Relaxed structures from a DFT study of interstitial Ar in BN (F-43m)

They can include metastable forms and reference structures, such as a clean host or a free molecule. Learned potentials proposed many of the starting structures, and made any amorphous part.

A periodic cell (ArB64N64, charge +4), relaxed in HSE06 with forces of up to 0.15 eV/Å left:
129
Lattice="-7.2194 0 7.2194 0 7.2194 7.2194 -7.2194 7.2194 0" pbc="T T T"
B -0.051 0.053 0.047
B -0.024 1.804 1.806
B -7.203 5.417 1.817
B -9.028 7.226 1.817
N -2.7 2.706 2.704
N -4.497 4.507 2.705
N -6.302 6.318 2.702
N -8.117 8.122 2.7
B -0.044 3.553 3.548
B -7.205 3.61 3.608
B -3.639 3.568 3.567
B -9.003 5.415 3.61
B -5.416 5.407 3.606
B -10.801 7.229 3.595
B -7.208 7.215 3.61
B -9.027 9.007 3.599
N -4.499 2.706 4.505
N -6.305 4.509 4.507
N -2.689 4.536 4.536
N -8.105 6.318 4.506
N -4.514 6.319 4.503
N -9.914 8.119 4.505
N -6.303 8.121 4.505
N -8.122 9.916 4.509
B -7.204 1.82 5.414
B -9.003 3.61 5.415
B -5.417 3.606 5.407
B -10.786 5.413 5.413
B -7.209 5.412 5.412
B -3.712 5.414 5.413
B -1.657 5.406 5.405
B -9.002 7.214 5.41
B -5.417 7.218 5.418
B -12.524 7.329 5.419
B -10.806 9.023 5.397
B -7.203 9.005 5.408
B -9.068 10.691 5.445
N -6.301 2.704 6.316
N -8.105 4.508 6.316
N -4.515 4.506 6.317
N -9.903 6.319 6.317
N -6.307 6.316 6.314
N -2.692 6.288 6.288
N -8.103 8.122 6.311
N -4.499 8.118 6.316
N -11.671 8.165 6.332
N -9.948 9.883 6.323
N -6.302 9.937 6.29
N -8.342 11.654 6.387
B -9.026 1.821 7.223
B -5.384 1.833 7.217
B -10.801 3.599 7.227
B -7.209 3.61 7.213
B -9.002 5.41 7.215
B -5.418 5.418 7.218
B -10.774 7.227 7.228
B -7.205 7.216 7.216
B -9.002 9.008 7.222
B -5.403 9.02 7.229
B -10.831 10.82 7.223
B -7.203 10.821 7.221
B -12.518 5.423 7.329
B -3.64 7.258 7.256
B -9.071 12.599 7.348
N -8.115 2.702 8.119
N -9.912 4.506 8.118
N -6.302 4.507 8.119
N -8.103 6.314 8.121
N -4.5 6.317 8.117
N -13.493 8.144 8.142
N -9.894 8.126 8.125
N -6.304 8.121 8.12
N -2.701 8.12 8.117
N -11.714 9.927 8.12
N -8.1 9.93 8.114
N -4.502 9.926 8.117
N -6.303 11.754 8.105
N -8.122 13.534 8.126
N -11.667 6.332 8.166
N -9.948 11.722 8.158
B -9.025 3.602 9.005
B -5.388 3.607 8.992
B -10.806 5.401 9.023
B -7.203 5.41 9.003
B -9.002 7.223 9.009
B -5.404 7.229 9.019
B -10.803 9.022 9.021
B -7.2 9.022 9.023
B -3.61 9.023 9.021
B -9.002 10.822 9.035
B -5.403 10.816 9.023
B -10.807 12.644 9.019
B -12.6 7.218 9.051
N -8.121 4.512 9.914
N -9.946 6.323 9.884
N -6.302 6.293 9.935
N -11.713 8.12 9.926
N -8.098 8.114 9.93
N -4.503 8.118 9.925
N -13.504 9.899 9.897
N -9.895 9.921 9.92
N -6.304 9.924 9.922
N -11.674 11.717 9.881
N -8.104 11.732 9.921
N -9.915 13.538 9.924
B -5.299 5.409 10.708
B -9.065 5.451 10.69
B -10.829 7.224 10.82
B -7.202 7.221 10.822
B -12.605 8.992 10.824
B -9.002 9.034 10.821
B -5.405 9.023 10.816
B -10.776 10.817 10.817
N -13.308 11.463 11.457
N -8.334 6.383 11.657
N -9.946 8.157 11.722
N -11.67 9.879 11.715
N -8.104 9.923 11.73
N -9.904 11.727 11.726
N -11.709 13.534 11.736
N -6.302 8.107 11.751
B -9.067 7.35 12.595
B -10.806 9.021 12.641
B -12.513 10.708 12.624
Ar -13.771 12.606 12.64
N -8.121 8.127 13.531
N -9.914 9.925 13.537
N -11.701 11.733 13.535
N -13.299 13.825 13.815

A periodic cell (ArB64N64, charge +3, net moment 1 μB), relaxed in DD-RSH-CAM with forces of up to 0.19 eV/Å left:
129
Lattice="-7.2194 0 7.2194 0 7.2194 7.2194 -7.2194 7.2194 0" pbc="T T T"
B -0.035 0.062 0.061
B -0.005 1.803 1.803
B -5.402 3.598 1.804
B -7.204 5.414 1.818
B -9.026 7.222 1.819
N -2.701 2.706 2.704
N -4.497 4.508 2.706
N -6.304 6.316 2.704
N -8.116 8.12 2.702
B -0.037 3.546 3.545
B -5.402 1.803 3.598
B -7.204 3.609 3.609
B -3.636 3.569 3.569
B -9.003 5.413 3.61
B -5.417 5.408 3.606
B -10.802 7.221 3.604
B -7.211 7.214 3.611
B -9.026 9.004 3.602
N -4.498 2.708 4.506
N -6.306 4.509 4.507
N -2.683 4.54 4.539
N -8.107 6.315 4.508
N -4.514 6.319 4.505
N -9.913 8.118 4.506
N -6.304 8.119 4.506
N -8.124 9.912 4.512
B -7.204 1.819 5.414
B -9.004 3.611 5.413
B -5.416 3.606 5.407
B -10.788 5.413 5.413
B -7.209 5.413 5.412
B -3.706 5.415 5.414
B -1.631 5.401 5.401
B -9.003 7.215 5.411
B -5.417 7.22 5.418
B -12.523 7.333 5.431
B -10.807 9.021 5.409
B -7.204 9.005 5.411
B -9.063 10.687 5.454
N -6.304 2.706 6.314
N -8.107 4.51 6.313
N -4.515 4.508 6.316
N -9.902 6.318 6.316
N -6.306 6.316 6.314
N -2.686 6.286 6.284
N -8.103 8.12 6.313
N -4.498 8.118 6.315
N -11.67 8.166 6.326
N -9.946 9.884 6.322
N -6.302 9.934 6.291
N -8.327 11.656 6.379
B -9.026 1.82 7.222
B -10.802 3.603 7.222
B -7.211 3.611 7.214
B -9.003 5.412 7.214
B -5.417 5.418 7.219
B -10.776 7.228 7.228
B -7.204 7.216 7.216
B -12.613 9.047 7.223
B -9.002 9.008 7.224
B -5.402 9.021 7.228
B -10.831 10.819 7.226
B -7.198 10.821 7.222
B -12.52 5.43 7.334
B -3.637 7.256 7.256
B -9.064 12.593 7.348
N -8.116 2.705 8.117
N -9.913 4.508 8.116
N -6.304 4.509 8.116
N -8.103 6.315 8.117
N -4.498 6.317 8.116
N -13.521 8.145 8.143
N -9.895 8.126 8.124
N -6.303 8.121 8.119
N -2.702 8.119 8.117
N -11.718 9.925 8.118
N -8.099 9.929 8.114
N -4.502 9.926 8.116
N -6.301 11.751 8.107
N -8.122 13.529 8.126
N -11.669 6.328 8.164
N -9.945 11.723 8.156
B -9.026 3.602 9.004
B -10.807 5.41 9.021
B -7.204 5.411 9.005
B -12.612 7.224 9.047
B -9.002 7.224 9.008
B -5.402 7.227 9.022
B -10.805 9.023 9.022
B -7.198 9.022 9.023
B -3.61 9.022 9.023
B -12.613 10.822 8.998
B -9.001 10.821 9.036
B -10.808 12.635 9.024
N -8.124 4.514 9.909
N -9.946 6.323 9.882
N -6.302 6.294 9.933
N -11.717 8.121 9.923
N -8.1 8.115 9.928
N -4.502 8.118 9.925
N -13.522 9.9 9.898
N -9.896 9.919 9.917
N -6.303 9.924 9.922
N -11.673 11.718 9.879
N -8.103 11.73 9.922
N -9.913 13.536 9.924
B -9.064 5.454 10.687
B -12.527 12.613 10.715
B -10.831 7.227 10.818
B -7.2 7.221 10.822
B -12.613 8.999 10.822
B -9.002 9.036 10.822
B -10.777 10.817 10.817
N -13.329 11.465 11.463
N -8.327 6.38 11.655
N -6.302 8.109 11.749
N -9.945 8.158 11.721
N -11.672 9.881 11.716
N -8.103 9.925 11.728
N -9.903 11.727 11.725
N -11.7 13.534 11.729
B -9.065 7.348 12.593
B -10.807 9.024 12.635
B -12.525 10.714 12.613
Ar -13.751 12.639 12.645
N -8.122 8.13 13.527
N -9.913 9.925 13.534
N -11.698 11.73 13.533
N -13.321 13.804 13.802

A periodic cell (ArB64N64, charge +2), relaxed in DD-RSH-CAM:
129
Lattice="-7.2194 0 7.2194 0 7.2194 7.2194 -7.2194 7.2194 0" pbc="T T T"
B 0.001 0.069 0.069
B -7.205 5.417 1.815
B -9.024 7.219 1.82
N -2.703 2.705 2.703
N -4.498 4.508 2.706
N -6.303 6.318 2.704
N -8.119 8.117 2.704
B -0.002 3.538 3.539
B -7.205 3.609 3.609
B -3.634 3.568 3.568
B -9.007 5.412 3.611
B -5.415 5.41 3.605
B -10.809 7.213 3.612
B -7.212 7.215 3.609
B -9.024 9.003 3.605
N -4.498 2.708 4.506
N -6.305 4.51 4.508
N -2.678 4.542 4.54
N -8.107 6.315 4.508
N -4.511 6.319 4.505
N -9.914 8.116 4.508
N -6.304 8.118 4.505
N -8.123 9.906 4.508
B -7.205 1.815 5.417
B -9.007 3.611 5.412
B -5.415 3.605 5.409
B -10.796 5.414 5.413
B -7.211 5.412 5.412
B -3.693 5.416 5.415
B -1.588 5.394 5.394
B -9.007 7.214 5.413
B -5.416 7.221 5.416
B -10.809 9.018 5.414
B -7.205 9.008 5.409
B -12.541 7.321 5.467
B -9.055 10.685 5.451
N -6.303 2.706 6.316
N -8.108 4.51 6.313
N -4.512 4.508 6.316
N -9.904 6.32 6.318
N -6.306 6.316 6.313
N -2.684 6.288 6.286
N -8.104 8.119 6.314
N -4.499 8.119 6.314
N -11.669 8.17 6.33
N -9.942 9.886 6.322
N -6.304 9.934 6.289
N -8.317 11.654 6.379
B -9.024 1.82 7.219
B -10.81 3.612 7.213
B -7.212 3.609 7.215
B -9.007 5.413 7.214
B -5.416 5.416 7.221
B -10.783 7.23 7.23
B -7.205 7.216 7.216
B -12.616 9.042 7.233
B -9 9.009 7.226
B -5.405 9.026 7.222
B -10.828 10.818 7.227
B -7.191 10.828 7.215
B -12.541 5.466 7.322
B -3.635 7.256 7.255
B -9.057 12.598 7.346
N -8.12 2.706 8.115
N -9.914 4.51 8.114
N -6.304 4.507 8.116
N -8.104 6.316 8.117
N -4.499 6.316 8.117
N -9.894 8.127 8.124
N -6.304 8.12 8.119
N -2.702 8.12 8.117
N -11.714 9.926 8.118
N -8.096 9.93 8.113
N -4.505 9.928 8.115
N -6.303 11.755 8.108
N -8.121 13.533 8.131
N -11.668 6.332 8.168
N -13.533 8.162 8.159
N -9.941 11.723 8.154
B -9.024 3.605 9.003
B -10.809 5.414 9.018
B -7.205 5.408 9.008
B -12.616 7.233 9.042
B -9.001 7.226 9.009
B -5.406 7.221 9.027
B -14.433 9.023 9.023
B -10.805 9.023 9.023
B -7.198 9.022 9.023
B -3.612 9.021 9.022
B -12.617 10.813 9.004
B -9 10.821 9.035
B -5.405 10.822 9.018
B -10.81 12.63 9.027
N -8.123 4.511 9.903
N -9.943 6.324 9.883
N -6.304 6.291 9.932
N -11.714 8.121 9.924
N -8.097 8.114 9.929
N -4.505 8.116 9.926
N -13.533 9.886 9.883
N -9.895 9.919 9.917
N -6.303 9.924 9.923
N -11.673 11.713 9.877
N -8.104 11.73 9.923
N -9.914 13.533 9.925
B -9.057 5.451 10.685
B -12.549 12.576 10.728
B -10.829 7.228 10.818
B -7.193 7.214 10.829
B -12.617 9.004 10.813
B -9.001 9.035 10.821
B -5.406 9.017 10.823
B -10.784 10.816 10.816
N -13.368 11.469 11.468
N -8.32 6.38 11.652
N -9.941 8.156 11.721
N -11.673 9.879 11.711
N -8.104 9.925 11.727
N -9.904 11.725 11.724
N -11.696 13.533 11.729
N -6.303 8.109 11.753
B -9.059 7.346 12.598
B -10.81 9.027 12.63
B -12.549 10.728 12.576
Ar -13.711 12.645 12.641
N -8.122 8.133 13.531
N -9.915 9.927 13.531
N -11.696 11.731 13.532
N -13.353 13.802 13.802

A periodic cell (ArB64N64, charge +1, net moment 1 μB), relaxed in DD-RSH-CAM with forces of up to 0.17 eV/Å left:
129
Lattice="-7.2194 0 7.2194 0 7.2194 7.2194 -7.2194 7.2194 0" pbc="T T T"
B -3.624 1.786 1.839
B -1.804 3.606 1.83
B -3.613 5.414 1.813
B -7.216 9.016 1.812
N -2.711 2.699 2.713
N -4.514 4.509 2.703
N -6.314 6.315 2.687
N -8.119 8.115 2.703
B -5.412 1.804 3.611
B -3.612 3.607 3.611
B -5.409 5.416 3.595
B -1.806 5.412 3.611
B -10.825 7.217 3.61
B -7.212 7.22 3.595
B -3.617 7.209 3.595
B -9.021 9.018 3.61
B -5.419 9.012 3.593
B -7.216 10.824 3.611
N -4.514 2.705 4.509
N -6.312 4.508 4.494
N -2.707 4.508 4.505
N -8.121 6.317 4.493
N -4.512 6.312 4.497
N -9.924 8.115 4.507
N -6.316 8.117 4.497
N -8.119 9.921 4.505
B -3.609 1.8 5.41
B -5.412 3.615 5.404
B -1.803 3.605 5.406
B -3.611 5.41 5.404
B -0.001 5.41 5.408
B -7.158 5.472 5.401
B -9.014 7.218 5.403
B -5.415 7.214 5.405
B -1.815 7.212 5.403
B -7.217 9.018 5.404
B -3.675 8.954 5.396
B -5.416 10.814 5.403
Ar -9.02 3.609 6.188
N -6.33 2.731 6.309
N -4.512 4.512 6.308
N -9.897 6.298 6.308
N -2.713 6.313 6.306
N -6.277 6.352 6.312
N -11.733 8.116 6.306
N -8.116 8.117 6.307
N -4.551 8.077 6.312
N -9.927 9.922 6.304
N -6.315 9.917 6.307
N -8.12 11.728 6.305
N -7.841 4.786 6.535
B -5.418 1.799 7.212
B -3.611 3.604 7.204
B -5.389 5.425 7.223
B -1.804 5.412 7.203
B -10.829 7.212 7.209
B -7.203 7.24 7.223
B -3.625 7.191 7.222
B -9.025 9.018 7.203
B -5.438 9.004 7.223
B -7.217 10.825 7.203
B -7.098 3.662 7.31
B -8.966 5.531 7.309
B -1.859 8.901 7.303
B -3.726 10.77 7.303
N -8.123 2.705 8.145
N -9.925 4.508 8.145
N -11.727 6.308 8.106
N -4.511 6.312 8.122
N -13.541 8.119 8.107
N -9.928 8.111 8.102
N -6.316 8.118 8.123
N -11.737 9.921 8.102
N -8.119 9.919 8.1
N -9.929 11.73 8.1
N -6.31 11.728 8.101
N -8.12 13.538 8.101
N -6.256 4.525 8.178
N -8.103 6.374 8.178
N -2.724 8.062 8.172
N -4.567 9.905 8.173
B -3.611 5.411 9.006
B -12.633 7.215 9.009
B -9.024 7.227 9.031
B -5.413 7.215 9.032
B -10.84 9.008 8.989
B -7.218 9.019 9.005
B -12.621 10.824 9.031
B -9.026 10.823 8.978
B -5.423 10.825 9.028
B -7.207 12.641 8.988
B -9.023 14.425 9.027
B -7.203 5.426 9.06
N -8.116 4.513 9.933
N -9.927 6.315 9.923
N -6.309 6.32 9.941
N -11.734 8.114 9.906
N -8.123 8.098 9.894
N -4.519 8.111 9.941
N -13.534 9.92 9.923
N -9.939 9.909 9.871
N -6.294 9.923 9.892
N -11.751 11.724 9.894
N -8.111 11.738 9.868
N -9.924 13.555 9.891
B -9.029 8.962 10.741
B -10.885 10.819 10.741
B -7.158 10.824 10.74
B -9.024 12.69 10.741
B -7.222 7.214 10.829
B -12.634 12.626 10.829
N -8.049 9.839 11.51
N -10.01 11.799 11.511
N -8.124 6.317 11.727
N -9.929 8.114 11.712
N -6.321 8.122 11.731
N -11.734 9.919 11.712
N -13.532 11.725 11.728
N -11.727 13.529 11.731
B -8.948 10.9 11.826
B -5.414 7.216 12.631
B -7.223 9.024 12.616
B -10.825 12.626 12.615
N -8.149 8.131 13.526
N -11.717 11.7 13.527
N -13.535 13.533 13.524
N -10.198 9.65 13.73
B -7.219 7.218 14.428
B -12.63 12.631 14.429

A periodic cell (ArB64N64), relaxed in DD-RSH-CAM with forces of up to 0.18 eV/Å left:
129
Lattice="-7.2194 0 7.2194 0 7.2194 7.2194 -7.2194 7.2194 0" pbc="T T T"
B -3.625 1.785 1.84
B -0.003 1.805 1.805
B -1.804 3.606 1.821
B -3.604 5.406 1.805
N -2.711 2.699 2.717
N -4.513 4.511 2.704
N -6.314 6.315 2.689
N -8.118 8.116 2.705
B -5.411 1.805 3.608
B -3.612 3.607 3.611
B -5.412 5.415 3.602
B -1.805 5.413 3.611
B -10.824 7.217 3.608
B -7.214 7.217 3.602
B -3.613 7.214 3.602
B -9.021 9.018 3.611
B -5.415 9.016 3.601
B -7.216 10.824 3.611
N -4.514 2.705 4.509
N -6.318 4.506 4.501
N -2.708 4.509 4.508
N -8.123 6.311 4.501
N -4.513 6.314 4.5
N -9.923 8.115 4.509
N -6.315 8.117 4.5
N -8.119 9.921 4.508
B -3.609 1.8 5.409
B -5.419 3.615 5.407
B -1.804 3.606 5.407
B -3.612 5.414 5.407
B -7.168 5.46 5.445
B -9.014 7.21 5.407
B -5.414 7.215 5.414
B -7.215 9.017 5.407
B -3.661 8.968 5.443
Ar -9.024 3.605 6.024
N -6.335 2.733 6.305
N -4.513 4.513 6.309
N -9.895 6.293 6.305
N -2.712 6.315 6.309
N -6.267 6.362 6.315
N -11.732 8.116 6.304
N -8.116 8.116 6.309
N -4.56 8.068 6.315
N -9.926 9.922 6.305
N -6.314 9.918 6.308
N -8.12 11.728 6.305
N -7.807 4.821 6.607
N -3.018 9.611 6.601
B -5.425 1.805 7.204
B -3.614 3.606 7.204
B -5.393 5.426 7.229
B -1.803 5.416 7.204
B -10.824 7.204 7.204
B -7.203 7.236 7.229
B -3.624 7.195 7.229
B -9.023 9.015 7.204
B -5.434 9.005 7.229
B -7.213 10.825 7.204
B -7.126 3.687 7.304
B -8.942 5.503 7.304
B -1.883 8.927 7.303
B -3.701 10.746 7.303
N -8.13 2.713 8.138
N -9.916 4.498 8.138
N -11.724 6.307 8.106
N -4.51 6.312 8.126
N -13.542 8.124 8.106
N -9.928 8.11 8.1
N -6.316 8.118 8.126
N -11.739 9.92 8.1
N -8.118 9.919 8.099
N -9.928 11.731 8.099
N -6.308 11.73 8.099
N -8.118 13.54 8.1
N -6.249 4.521 8.189
N -8.108 6.379 8.188
N -2.719 8.053 8.187
N -4.576 9.909 8.187
B -3.612 5.414 9.007
B -12.633 7.216 9.009
B -9.021 7.224 9.03
B -5.413 7.216 9.034
B -10.841 9.008 8.986
B -7.215 9.017 9.007
B -12.623 10.827 9.03
B -9.024 10.825 8.979
B -5.422 10.823 9.029
B -7.206 12.642 8.986
B -9.024 14.426 9.029
B -7.202 5.427 9.06
N -8.116 4.513 9.936
N -9.928 6.315 9.924
N -6.308 6.321 9.944
N -11.733 8.115 9.909
N -8.123 8.091 9.888
N -4.518 8.11 9.944
N -13.534 9.92 9.924
N -9.94 9.908 9.863
N -6.288 9.925 9.887
N -11.758 11.725 9.888
N -8.107 11.741 9.863
N -9.923 13.561 9.887
B -9.018 8.959 10.74
B -10.889 10.83 10.74
B -7.155 10.819 10.739
B -9.03 12.693 10.739
B -7.222 7.214 10.827
B -12.634 12.626 10.828
N -8.024 9.825 11.467
N -10.023 11.825 11.467
N -8.123 6.317 11.728
N -9.924 8.12 11.721
N -6.317 8.12 11.727
N -11.728 9.924 11.721
N -13.532 11.725 11.729
N -11.729 13.531 11.728
B -9.01 10.838 11.761
B -7.218 5.412 12.628
B -9.032 7.221 12.626
B -5.413 7.216 12.627
B -7.228 9.03 12.604
B -12.626 10.816 12.626
B -10.818 12.62 12.604
N -8.151 8.138 13.524
N -11.711 11.698 13.525
N -13.533 13.534 13.523
B -7.222 7.227 14.423
B -12.621 12.626 14.423

A periodic cell (ArB64N64, charge -1, net moment 1 μB), relaxed in DD-RSH-CAM:
129
Lattice="-7.2194 0 7.2194 0 7.2194 7.2194 -7.2194 7.2194 0" pbc="T T T"
Ar -7.311 7.144 0.667
B -3.599 1.81 1.788
B -5.425 3.636 1.788
N -2.703 2.712 2.688
N -4.523 4.532 2.688
N -6.338 6.33 2.726
N -8.125 8.116 2.726
B -3.624 0.007 3.618
B -1.8 1.807 3.607
B -7.228 3.611 3.618
B -3.614 3.621 3.594
B -0.002 3.628 3.625
B -5.428 5.435 3.607
B -7.227 7.227 3.623
B -3.607 7.234 3.626
B -5.406 9.048 3.645
B -9.051 5.404 3.656
N -4.512 2.723 4.486
N -6.32 4.527 4.502
N -2.716 4.519 4.497
N -8.134 6.321 4.524
N -4.517 6.323 4.516
N -9.927 8.135 4.502
N -6.322 8.133 4.526
N -8.132 9.938 4.516
B -3.609 1.82 5.406
B -9.029 3.622 5.415
B -5.416 3.627 5.406
B -1.823 3.615 5.416
B -10.833 5.426 5.415
B -7.224 5.422 5.414
B -3.621 5.413 5.415
B -9.033 7.231 5.414
B -5.42 7.225 5.419
B -7.229 9.035 5.418
B -3.613 9.028 5.42
B -5.427 10.842 5.421
N -6.353 2.754 6.236
N -11.701 8.101 6.237
N -8.127 4.522 6.312
N -4.522 4.515 6.31
N -9.933 6.328 6.313
N -6.323 6.324 6.315
N -2.71 6.319 6.315
N -8.13 8.132 6.315
N -4.515 8.127 6.32
N -9.939 9.932 6.31
N -6.328 9.94 6.32
N -8.135 11.744 6.315
B -5.752 1.484 6.913
B -10.832 3.622 7.216
B -7.201 3.613 7.2
B -9.03 5.425 7.211
B -5.418 5.409 7.214
B -7.228 7.227 7.213
B -3.609 7.213 7.215
B -10.841 7.253 7.2
B -9.046 9.037 7.215
B -5.42 9.034 7.216
B -7.241 10.846 7.216
B -9.114 12.56 7.25
B -10.878 10.796 7.256
N -8.088 2.701 8.105
N -9.932 4.522 8.111
N -6.313 4.515 8.112
N -8.13 6.325 8.11
N -4.517 6.316 8.118
N -11.754 6.366 8.106
N -9.94 8.141 8.112
N -6.323 8.132 8.111
N -2.691 8.097 8.112
N -8.139 9.937 8.118
N -4.515 9.94 8.109
N -9.995 11.679 8.122
N -6.357 11.764 8.112
N -11.643 10.031 8.219
N -13.187 8.487 8.374
N -8.526 13.148 8.45
B -9.016 3.608 9.008
B -10.846 5.438 9.008
B -7.22 5.411 9.005
B -9.044 7.235 9.006
B -5.416 7.224 9.009
B -7.23 9.039 9.009
B -10.841 9.082 9.03
B -12.592 10.833 9.03
B -9.062 10.809 9.044
B -10.865 12.612 9.044
B -12.549 7.348 9.074
B -14.327 9.125 9.074
B -7.306 12.532 9.125
B -9.141 14.368 9.125
N -8.128 4.515 9.91
N -9.94 6.327 9.91
N -6.321 6.319 9.902
N -8.136 8.133 9.902
N -4.506 8.134 9.899
N -6.32 9.948 9.9
N -11.676 8.144 10.005
N -9.924 9.929 9.955
N -13.53 9.998 10.005
N -11.745 11.75 9.954
N -8.145 11.667 10.005
N -10.006 13.529 10.005
B -9.038 5.416 10.8
B -5.418 5.415 10.815
B -7.226 7.228 10.778
B -9.04 9.037 10.815
B -5.405 9.049 10.781
B -10.837 10.837 10.844
N -6.309 8.146 11.629
N -8.139 6.316 11.682
N -9.946 8.125 11.715
N -8.144 9.967 11.677
N -13.55 11.728 11.715
N -11.707 13.53 11.677
N -11.731 9.944 11.758
N -9.941 11.733 11.758
B -5.325 7.206 12.511
B -7.249 9.129 12.511
B -7.227 5.402 12.57
B -9.053 7.228 12.57
N -8.18 8.214 13.294
N -13.46 13.494 13.294
N -9.925 9.932 13.538
N -11.742 11.748 13.538
B -6.866 7.589 13.608
B -8.996 9.021 14.409
B -12.652 12.678 14.409

A periodic cell (ArB64N64, charge -2), relaxed in DD-RSH-CAM with forces of up to 0.19 eV/Å left:
129
Lattice="-7.2194 0 7.2194 0 7.2194 7.2194 -7.2194 7.2194 0" pbc="T T T"
B -3.591 1.809 1.784
B -5.426 3.644 1.784
N -2.698 2.715 2.689
N -4.52 4.537 2.689
N -6.346 6.327 2.725
N -8.128 8.108 2.725
B -3.628 0.012 3.626
B -7.223 3.607 3.626
B -3.608 3.627 3.596
B -5.431 5.439 3.606
B -7.23 7.224 3.616
B -9.015 9.024 3.606
B -5.413 9.041 3.631
B -9.055 5.399 3.658
N -4.504 2.731 4.488
N -6.314 4.53 4.507
N -2.709 4.527 4.503
N -8.135 6.32 4.527
N -4.514 6.325 4.519
N -9.924 8.141 4.507
N -6.323 8.131 4.527
N -8.13 9.941 4.52
B -3.599 1.827 5.413
B -9.028 3.622 5.413
B -5.408 3.636 5.413
B -1.814 3.628 5.43
B -10.833 5.426 5.413
B -7.223 5.423 5.415
B -3.608 5.422 5.429
B -9.032 7.232 5.415
B -5.418 7.227 5.418
B -7.227 9.036 5.418
B -3.614 9.028 5.417
B -5.426 10.841 5.417
N -6.343 2.771 6.241
N -11.684 8.112 6.241
N -8.127 4.524 6.312
N -4.516 4.523 6.316
N -9.931 6.328 6.312
N -6.321 6.326 6.317
N -2.696 6.327 6.335
N -8.128 8.133 6.317
N -4.514 8.129 6.321
N -9.932 9.939 6.316
N -6.326 9.941 6.32
N -8.127 11.758 6.336
B -5.75 1.485 6.934
B -10.832 3.622 7.21
B -7.2 3.613 7.2
B -9.029 5.425 7.209
B -5.414 5.411 7.219
B -7.226 7.229 7.214
B -3.599 7.218 7.223
B -10.842 7.255 7.2
B -9.044 9.04 7.219
B -5.417 9.038 7.215
B -7.236 10.855 7.224
B -10.878 10.796 7.269
B -9.109 12.564 7.329
Ar -7.453 14.224 7.66
N -8.093 2.701 8.098
N -9.931 4.523 8.107
N -6.314 4.516 8.114
N -8.128 6.326 8.111
N -4.516 6.319 8.123
N -11.753 6.361 8.099
N -9.939 8.14 8.114
N -6.321 8.134 8.112
N -2.687 8.101 8.113
N -8.136 9.938 8.123
N -4.512 9.943 8.108
N -10.008 11.665 8.128
N -6.353 11.768 8.113
N -11.655 10.019 8.212
N -13.257 8.416 8.365
N -8.556 13.117 8.584
B -9.012 3.606 9.004
B -10.848 5.442 9.004
B -7.217 5.411 9.007
B -9.043 7.237 9.007
B -5.411 7.227 9.011
B -7.227 9.044 9.011
B -10.858 9.072 9.026
B -12.602 10.815 9.026
B -12.605 7.332 9.051
B -14.342 9.069 9.051
B -9.061 10.81 9.057
B -10.864 12.613 9.057
B -9.124 14.349 9.15
B -7.325 12.549 9.15
N -8.126 4.516 9.909
N -9.939 6.329 9.909
N -6.318 6.321 9.902
N -8.133 8.136 9.902
N -4.502 8.14 9.898
N -6.314 9.953 9.898
N -11.693 8.133 9.994
N -9.931 9.923 9.956
N -13.541 9.981 9.993
N -8.134 11.644 10.032
N -11.751 11.743 9.956
N -10.029 13.54 10.032
B -7.217 3.621 10.838
B -9.033 5.422 10.803
B -5.415 5.414 10.818
B -10.834 7.237 10.838
B -7.218 7.237 10.778
B -9.04 9.04 10.817
B -5.397 9.057 10.772
B -10.841 10.833 10.844
N -6.293 8.161 11.609
N -8.132 6.322 11.683
N -9.949 8.124 11.712
N -8.139 9.973 11.675
N -13.55 11.724 11.712
N -11.701 13.535 11.675
N -11.736 9.938 11.754
N -9.945 11.73 11.761
B -5.31 7.223 12.505
B -7.231 9.145 12.505
B -7.214 5.415 12.574
B -9.04 7.24 12.574
N -8.17 8.257 13.253
N -13.418 13.505 13.254
N -9.927 9.934 13.534
N -11.74 11.747 13.534
B -6.822 7.634 13.579
B -8.988 9.022 14.401
B -12.652 12.686 14.401
